DFT results

Q: What does r2SCAN give for Mg3BN3 (P4/mmm)?
A: The density is 2.798 g/cm³, the mean distance to the nearest neighbour is 1.751 Å, the lattice constant a is 3.085 Å, the lattice constant c is 7.842 Å and the shortest distance from Mg to another atom is 2.017 Å.
When Mg3BN3 (tetragonal, high-pressure phase) is measured, the density is 2.75 g/cm³.

Task: estimate the r2SCAN result for AgAlO2 (I-42d).
Answer: density 5.473 g/cm³, mean distance to the nearest neighbour 1.920 Å, lattice constant a 4.980 Å, lattice constant c 8.164 Å and mean distance from the O site to its 4 nearest neighbours 2.080 Å

Task: estimate the r2SCAN result for ordered K<sub>0.5</sub>Li<sub>0.5</sub>Se<sub>3</sub>At (R3, #146).
Answer: density 4.144 g/cm³, mean distance to the nearest neighbour 2.690 Å, lattice constant a 7.010 Å, lattice constant c 26.55 Å and mean distance from the Li site to its 6 nearest neighbours 2.895 Å

Q: What does r2SCAN give for CoNi<sub>2</sub>IrAl<sub>4</sub> (Pmmm, #47)?
A: The density is 8.169 g/cm³, the mean distance to the nearest neighbour is 2.482 Å, the lattice constant a is 2.899 Å, the lattice constant b is 5.771 Å, the lattice constant c is 5.790 Å and the mean distance from the Ir site to its 14 nearest neighbours is 2.699 Å.

Q: What does HSE06 give for CsNaTeBr<sub>4</sub>Cl<sub>2</sub> (C2, #5)?
A: The density is 3.057 g/cm³, the mean distance to the nearest neighbour is 2.755 Å, the lattice constant a is 7.233 Å, the lattice constant b is 12.91 Å, the lattice constant c is 7.850 Å and the β of the conventional cell is 92.78 °.

Q: What does PBEsol give for K<sub>2</sub>AuSb (Cmcm, #63)?
A: The density is 5.021 g/cm³, the mean distance to the nearest neighbour is 3.089 Å, the lattice constant a is 10.45 Å, the lattice constant b is 7.829 Å, the lattice constant c is 6.418 Å and the mean distance from the Sb site to its 2 nearest neighbours is 2.648 Å.
In experiments on it, a = 10.459 Å (powder diffraction, on the paper's own axes).

Task: estimate the r2SCAN result for Li2MgZn (Fm-3m).
Answer: density 2.583 g/cm³, mean distance to the nearest neighbour 2.786 Å, lattice constant a 6.434 Å and mean distance from the Zn site to its 8 nearest neighbours 2.786 Å

Task: estimate the r2SCAN result for Cr2Se3 (R-3c).
Answer: density 5.649 g/cm³, mean distance to the nearest neighbour 2.520 Å, lattice constant a 6.369 Å, lattice constant c 17.12 Å and mean distance from the Se site to its 4 nearest neighbours 2.538 Å
When Cr2Se3 (M (monoclinic, I2/m), C2/m) is measured, the density is 5.8 g/cm³.

Task: estimate the r2SCAN result for RuAl3 (P-3m1).
Answer: density 5.032 g/cm³, mean distance to the nearest neighbour 2.607 Å, lattice constant a 2.871 Å, lattice constant c 8.412 Å and mean distance from the Ru site to its 12 nearest neighbours 2.702 Å

Task: estimate the r2SCAN result for Hf3Cu (P4/mmm).
Answer: density 12.79 g/cm³, mean distance to the nearest neighbour 2.896 Å, lattice constant a 3.150 Å, lattice constant c 7.836 Å and mean distance from the Cu site to its 12 nearest neighbours 2.931 Å

Q: What does r2SCAN give for Mg3CdGe8 (R-3m)?
A: The density is 4.989 g/cm³, the mean distance to the nearest neighbour is 2.642 Å, the lattice constant a is 7.853 Å, the lattice constant c is 14.33 Å, the mean distance from Mg to its 8 nearest neighbours is 2.909 Å and the mean distance from Cd to its 8 nearest neighbours is 2.949 Å.

Task: estimate the r2SCAN result for Ta<sub>2</sub>TiCN<sub>2</sub> (Ama2, #40).
Answer: density 11.02 g/cm³, mean distance to the nearest neighbour 2.087 Å, lattice constant a 5.798 Å, lattice constant b 9.193 Å, lattice constant c 5.086 Å and mean distance from the Ti site to its 6 nearest neighbours 2.155 Å

Q: What does r2SCAN give for YHfAl<sub>6</sub> (P-6m2, #187)?
A: The density is 4.944 g/cm³, the mean distance to the nearest neighbour is 2.793 Å, the lattice constant a is 6.041 Å, the lattice constant c is 4.562 Å and the mean distance from the Hf site to its 12 nearest neighbours is 2.990 Å.

Task: estimate the PBEsol result for SnIn (C2/m).
Answer: density 7.427 g/cm³, mean distance to the nearest neighbour 3.289 Å, lattice constant a 5.791 Å, lattice constant b 3.370 Å, lattice constant c 5.650 Å and β of the conventional cell 108.7 °

Q: What does r2SCAN give for Ga<sub>2</sub>AlPBi<sub>2</sub> (Imm2, #44)?
A: The density is 6.152 g/cm³, the mean distance to the nearest neighbour is 2.583 Å, the lattice constant a is 4.262 Å, the lattice constant b is 4.279 Å, the lattice constant c is 18.22 Å and the mean distance from the Bi site to its 4 nearest neighbours is 2.699 Å.

Task: estimate the r2SCAN result for YCo<sub>4</sub>Ga (F-43m, #216) (uniaxial [001] strain of -2%).
Answer: density 7.772 g/cm³, mean distance to the nearest neighbour 2.578 Å, shortest distance from Co to its first shell of neighbours 2.446 Å, longest distance from Co to its first shell of neighbours 2.498 Å and mean transverse strain 1.165 %

Q: What does HSE06 give for Cu4Zn2Si2Se5S3 (P1)?
A: The density is 4.768 g/cm³, the mean distance to the nearest neighbour is 2.255 Å, the lattice constant a is 6.329 Å, the lattice constant b is 6.728 Å, the lattice constant c is 7.624 Å and the mean distance from S to its 4 nearest neighbours is 2.285 Å.

Task: estimate the r2SCAN result for CsCl-type YAl.
Answer: density 4.112 g/cm³, mean distance to the nearest neighbour 3.121 Å, lattice constant a 3.604 Å and mean distance from the Al site to its 8 nearest neighbours 3.121 Å
In the lab, YAl (Pm-3m) shows a = 3.754 Å (CsCl type, 298 K). In the lab, YAl (Cmcm) shows a density of 3.921 g/cm³ (X-ray density).

Q: What does r2SCAN+D3(BJ) give for HfSeS (P3m1, #156) ((1,1) superlattice)?
A: The density is 6.785 g/cm³, the mean distance to the nearest neighbour is 2.577 Å, the lattice constant a is 3.681 Å, the lattice constant c is 6.037 Å, the mean distance from S to its 3 nearest neighbours is 2.535 Å and the mean distance from Se to its 3 nearest neighbours is 2.662 Å.

Task: estimate the r2SCAN result for Y4Pt3Pd (P4/mmm).
Answer: density 10.26 g/cm³, mean distance to the nearest neighbour 3.016 Å, lattice constant a 4.920 Å, lattice constant c 7.000 Å and mean distance from the Pt site to its 8 nearest neighbours 3.017 Å

Task: estimate the PBEsol result for TaV<sub>7</sub>W<sub>2</sub>Cr<sub>2</sub> (I4mm, #107).
Answer: density 10.37 g/cm³, mean distance to the nearest neighbour 2.573 Å, lattice constant a 4.239 Å, lattice constant c 17.98 Å, mean distance from Ta to its 14 nearest neighbours 2.778 Å and mean distance from V to its 14 nearest neighbours 2.769 Å

Task: estimate the PBEsol result for Th<sub>2</sub>P<sub>2</sub>Se (P-3m1, #164).
Answer: density 8.027 g/cm³, mean distance to the nearest neighbour 2.860 Å, lattice constant a 4.843 Å, lattice constant c 6.161 Å and mean distance from the P site to its 4 nearest neighbours 2.821 Å

Q: What does r2SCAN give for NiSn<sub>3</sub>Pb (C222<sub>1</sub>, #20)?
A: The density is 8.381 g/cm³, the mean distance to the nearest neighbour is 2.712 Å, the lattice constant a is 6.288 Å, the lattice constant b is 12.46 Å, the lattice constant c is 6.292 Å and the mean distance from Sn to its 8 nearest neighbours is 3.024 Å.

Q: What does HSE06 give for RbCsPtF<sub>6</sub> (P312, #149)?
A: The density is 4.195 g/cm³, the mean distance to the nearest neighbour is 2.165 Å, the lattice constant a is 6.704 Å, the lattice constant c is 5.365 Å and the mean distance from the Cs site to its 6 nearest neighbours is 2.876 Å.